Computed values

At the DFT-HSE06 level, Ca5V3O13 in P63/m shows a calculated smallest direct gap of 3.45 eV.
At the DFT-r2SCAN level, Ca4GaSn3 in Pmm2 shows a bandwidth of hyperbolic dispersion of 0.60 eV, a CIE 1976 a,b chroma of 5, a CIELAB lightness of 74, an a* of -4, a b* of -1 and a smallest principal value of ħω_p of 0.95 eV.
At the r2SCAN+rVV10 level, DyInI3Br in P-1 shows a shear modulus of 6 GPa and a tensile modulus of 16 GPa.
According to isotropic Eliashberg theory in r2SCAN, Ti4NbC3N2 in Immm has a r2SCAN superconducting transition temperature from isotropic Eliashberg theory including any spin-orbit correction of 6.0 K.
When Zr0.25Ti0.75 (alloy, α (hcp), P63/mmc) is measured, the band gap is 0 eV (a metal, no gap). At the DFT-r2SCAN level, ordered Zr0.25Ti0.75 in Pmmn shows a calculated electronic band gap of 0.00 eV.
At the DFT-PBEsol level, a (2 1 0) slab of Li2Au in Fm-3m shows a γ_surf of 0.47 J m-2.
At the DFT-r2SCAN level, a (1 1 1) slab of NiCuBe2 in Fm-3m (no spin) shows a work function φ of 4.54 eV.
At the harmonic phonons (r2SCAN, with PBEsol+U's Born charges) level, SrFe4O7 in P312 shows a r2SCAN-calculated lowest optical vibrational frequency at Γ (minus sign for imaginary modes) of 60 cm^-1, a r2SCAN maximum zone-center phonon frequency without the nonanalytic correction of 813 cm^-1, a lowest wavenumber of the cell-doubling phonons calculated with r2SCAN (negative if imaginary) of -32 cm^-1, a r2SCAN most negative phonon frequency (0 if no imaginary modes) of -32 cm^-1 and a phonon cutoff frequency from r2SCAN of 847 cm^-1.
According to DFT-r2SCAN, ScWN2 in P63/mmc has an enthalpy of formation of -1.16 eV per atom.
At the DFT-r2SCAN level, Zr3NiAl2N in Fd-3m (temperature: 300) (remark: without scattering by electrons; metallic, and in good metals electrons carry most of the heat; the lattice part leaves out scattering by electrons, so may be too high) shows a lattice contribution to the thermal conductivity at 300 K, maximized over direction (Boltzmann equation, r2SCAN functional) of 11.42 W m⁻¹ K⁻¹, an average lattice thermal conductivity κ_L at 300 K without isotope scattering (Boltzmann transport equation, r2SCAN) of 12.03 W m⁻¹ K⁻¹, a κ_lat along the a axis at 300 K from the phonon Boltzmann equation in r2SCAN of 11.42 W m⁻¹ K⁻¹, a component of the lattice thermal conductivity tensor along b at 300 K (DFT-r2SCAN, BTE) of 11.42 W m⁻¹ K⁻¹ and a c-axis phonon thermal conductivity κ_ph at T = 300 K (Boltzmann transport equation, r²SCAN meta-GGA) of 11.42 W m⁻¹ K⁻¹.
According to r2SCAN+rVV10, Hg8Te in P4/m has an enthalpy of formation of 0.01 eV per atom.
According to r2SCAN+U, AgPb2Mg2V3O12 in I41/acd has a cell volume per atom of 13.0 Å³/atom.
At the DFT-r2SCAN level, HfVP in Pnma shows a net magnetic moment μ of 0.00 μB/atom.
According to r2SCAN+rVV10, tin sesquiselenide in P-3m1 has an enthalpy of formation of -0.43 eV per atom.
At the DFT-r2SCAN level, a (2 1 1) slab of CaPt6O8 in Pm-3 shows a work function φ of 5.28 eV.
At the r2SCAN, with PBEsol+U's ε∞ level, Gd3W2P3N12 in Ia-3d shows a top of the phonon spectrum at Γ with the LO–TO correction applied of 1011 cm^-1.
According to DFT-r2SCAN, a (0001) slab of DyCuIn in P-62m has a γ_surf of 1.37 J m-2.
At the DFT-HSE06 level, NaYMg2Cd4Te8 in P-3m1 shows a calculated electronic band gap of 1.95 eV.
In experiments on ZrO2 (P21/c), the volume is 11.88 Å³/atom (diffraction). At the r2SCAN+rVV10 level, baddeleyite (zirconium(IV) oxide) shows a cell volume per atom of 11.7 Å³/atom.
According to DFT-r2SCAN, Nb3MoN4 in P-6m2 has an enthalpy of formation of -1.11 eV per atom.
At the Boltzmann transport at a constant relaxation time (r2SCAN's bands fitted to HSE06's, with spin-orbit coupling) level, delafossite CuGaO2 in R-3m (temperature: 600, bands: hse06, doping: 21) shows a (S²σ)_max for electron doping (CRTA, τ = 10 fs, T = 600 K) of 8.1 μW/(cm K²), a maximum n-type power factor along the best axis at 600 K (τ = 10 fs) of 10.3 μW/(cm K²), an n-type PF_best/PF_worst at 600 K and the optimal doping for the best axis of 1.5, a S (p-type, 10²¹ cm⁻³, 600 K, constant τ) of 244 μV/K, a conductivity effective mass m*_c at 600 K for a hole concentration of 10²¹ cm⁻³ of 1.92 m_e and a p-type Fermi surface complexity factor N_v*K* (10²¹ cm⁻³, 600 K) of 6.9.
At the DFT-r2SCAN level, CuPO3 in P212121 shows a shear modulus of 9 GPa and a tensile modulus of 22 GPa.
At the r2SCAN with the gap of HSE06, with independent particles level, orthorhombic tin(II) tungstate (gap: HSE06, wavelength: 365, period: 100, width: 30, height: 150) shows a refractive index n of the film at 365 nm of 2.99 and a k_film(365 nm) of 0.53.
According to DFT-r2SCAN, a (1 1 1) slab of Hf2ZnGe2As2 in P-4m2 has a γ_surf of 1.14 J m-2.
According to DFT-r2SCAN, Hf2Ta6MoSn3 in Cccm has a theoretical density of 13.90 g/cm3, a decomposition energy ΔE_d (compound minus competing phases) of 140 meV atom⁻¹, a cohesive energy per atom of 6.39 eV per atom and an electronic density of states at the Fermi level N(E_F) of 1.04 per eV per atom.
At the DFT-r2SCAN level, Al32O47 in P2 shows a bulk modulus K of 250 GPa.
At the DFT-r2SCAN level, SnN2 in Pa-3 shows a cell volume per atom of 11.0 Å³/atom.
At the r2SCAN+rVV10 with independent particles and HSE06's gap, at long wavelengths level, BaCu2O4 in Cmmm shows an independent-particle birefringence Δn in the long-wavelength limit of 0.649 and a static refractive index in the independent-particle approximation of 2.09.
According to r2SCAN+rVV10, NaCuAl2Te4 in P21/m has an enthalpy of formation of -0.54 eV per atom.
At the DFT-r2SCAN level, a (1 0 1) slab of anatase-type tin(IV) oxide shows a γ_surf of 1.03 J m-2.
At the ensemble Monte Carlo (on r2SCAN's valleys corrected by HSE06) level, chalcopyrite InGaP2 in I-42d shows a (v_peak − v_d(2E_peak))/v_peak for electrons of 30 %, an electron peak velocity v_peak of 1.83 10⁷ cm/s, an electron ⟨v⟩ over the first 50 nm travelled at F = 20 kV/cm of 1.85 10⁷ cm/s and an electron drift velocity v_d at E = 20 kV/cm of 1.36 10⁷ cm/s.
At the r2SCAN+rVV10, with PBEsol+U's ε∞ level, Mn3Sb2S6 in Cmc21 shows a static dielectric constant κ of 73.6.